Compound	Symmetry	System	Functional	Remark	Result	lab value
rhombohedral Cu6Sn	R-3m, No. 166	-	DFT-r2SCAN	-	DOS near E_F (about ±0.2 eV) 0.283 states/eV per atom; elastic stiffness coefficient c11 228.2 GPa; elastic stiffness coefficient c12 105.3 GPa; elastic stiffness coefficient c13 95.29 GPa; elastic stiffness coefficient c33 189.1 GPa; elastic stiffness coefficient c44 27.99 GPa	-
trigonal ordered SnTe0.25S1.75	P3m1, No. 156	-1.5% biaxial strain parallel to (0001)	DFT (LDA)	doubtful	hole conductivity effective mass (directional harmonic mean) 0.456 m0	-
trigonal CoPtIr2Si5	P3m1, No. 156	-	DFT-r2SCAN	-	E_form -0.42 eV/atom	-
In3Al3P4As2	P3m1	+2% biaxial strain in the (0001) plane	DD-r²SCANH	-	calculated lowest direct bandgap 1.865 eV	-
hexagonal CrRhAs	P-62m, No. 189	up-up-down spin configuration	DFT (LDA)	-	magnetic moment 0.28 μB per atom	-
trigonal RbCdSbCl6	P312, No. 149	+1.2% biaxial strain parallel to (0001)	DFT-HSE06	-	mean atomic volume 33.8 Å3/atom	-
tetragonal V7Co	I4/mmm, No. 139	-	DFT (LDA)	-	DOS near E_F (about ±0.2 eV) 0.920 states/eV per atom	-
orthorhombic Ba3GeAlSn2	Imm2, No. 44	uniaxial strain ∥ [100]: -1.5%	DFT-PBEsol	-	mean atomic volume 33.3 Å3/atom	-
tetragonal LiAgScAlS4	I-4, No. 82	-	DFT-PBEsol	-	Debye characteristic temperature from elastic data 252.9 K	-
cubic K2TaNbO6	Fm-3m, No. 225	-	TPSS	doubtful: it includes the strain energy of another functional's geometry	energy per atom referenced to the Cm structure 1.37 meV/atom	-
MgHg3SeSTe2	Cm	-	MACE-MPA-0 (machine-learned potential)	-	mean atomic volume 32.1 Å3/atom	-
trigonal SrCoPdO6	P-31m, No. 162	-	optPBE-vdW	doubtful: a missing or small moment may come from starting with too little spin, or none	magnetic moment 0.22 μB per atom	-
cubic TiPdPb	F-43m, No. 216	-	LDA (VWN)	-	calculated lowest direct bandgap 1.074 eV	-
hexagonal Y3InN2	P6_3/mmc, No. 194	under an applied pressure of 8 GPa	TM	-	calculated bandgap 0.00 eV	-
cubic TiTaWCo	F-43m, No. 216	-	EAM (force field)	-	B_0 170 GPa	-
NaLiGeTeO6	R3	+1% biaxial strain in the (0001) plane	DFT-r2SCAN	-	E(ε) − E(0) 2.238 meV/atom; ⟨σ_∥⟩ (tension positive) 3.428 GPa	-
orthorhombic TiPdGe	Pnma, No. 62	under an applied pressure of 5 GPa	DFT-r2SCAN	-	mean atomic volume 15.1 Å3/atom	TiPdGe (P-62m) at ambient pressure: volume 15.52 Å³/atom (293 K, diffraction)
tetragonal ordered In0.5Ga0.5Bi	I-42d, No. 122	-	DFT-r2SCAN	-	E_form -0.05 eV/atom	-
orthorhombic Co2Pt2Ni	Imm2, No. 44	-0.75% biaxial strain parallel to (001)	DFT-PBEsol	-	mean atomic volume 12.4 Å3/atom	-
In4AlP3Sb2	I-4m2	-	DFT-r2SCAN	-	B_0 60 GPa	-
rhombohedral Sr8RuPtO12	R-3, No. 148	-	MACE-MPA-0 (machine-learned potential)	without LO-TO splitting	top zone-centre optical mode 540 cm⁻¹	-
orthorhombic La3NbO7	Cmcm, No. 63	+2.4% strain along [010], no Poisson relaxation	DFT-HSE06	-	calculated lowest direct bandgap 4.647 eV; E(ε) − E(0) 4.165 meV/atom; stress along the uniaxial loading direction (positive for tension) 4.013 GPa	-
HgZnSn2Sb4	Aem2	-	vdW-DF-cx	doubtful: it includes the strain energy of another functional's geometry	energy relative to the I-4 ordering 15.74 meV/atom	-
monoclinic C3HBrTe3	P2_1/c, No. 14	under an applied pressure of 4 GPa	HSE06+D3	-	calculated bandgap 1.14 eV	-
B2 InTe	-	under an applied pressure of 3 GPa	DFT-PBEsol	-	mean atomic volume 25.7 Å3/atom	InTe (Fm-3m) at ambient pressure: volume 29.22 Å³/atom (diffraction)
zinc-blende AlN	-	-	DFT (LDA)	-	calculated lowest direct bandgap 4.219 eV	AlN (F-43m): smallest direct gap 5.93 eV (film, spectroscopic ellipsometry)
tetragonal Rh3P2	P-4m2, No. 115	-	HSEsol+SOC	-	DOS near E_F (about ±0.2 eV) 0.346 states/eV per atom	-
monoclinic LiAs3O8	C2/m, No. 12	+1.5% biaxial strain parallel to (001)	DFT-PBEsol	-	average electron effective mass 0.51 m0	-
monoclinic TlFeSe2	C2/m, No. 12	-	optB86b-vdW	not the ground state; doubtful	calculated bandgap 0.00 eV	band gap 0.68 eV (electrical conductivity vs temperature)
L21 TaCo2Al	-	-	DFT-r2SCAN	-	calculated bandgap 0.00 eV	-
trigonal Mn6CN2	P-31m, No. 162	under an applied pressure of 10 GPa	DFT (LDA)	-	DOS near E_F (about ±0.2 eV) 1.432 states/eV per atom; spin polarization near the Fermi level 1.66 %; largest single-site spin moment (m_max) 0.396 μ_B	-
V5MnOs4	P4/mmm	on the lattice of V5MnFe4	PBEsol+DMFT	-	calculated bandgap 0.00 eV	-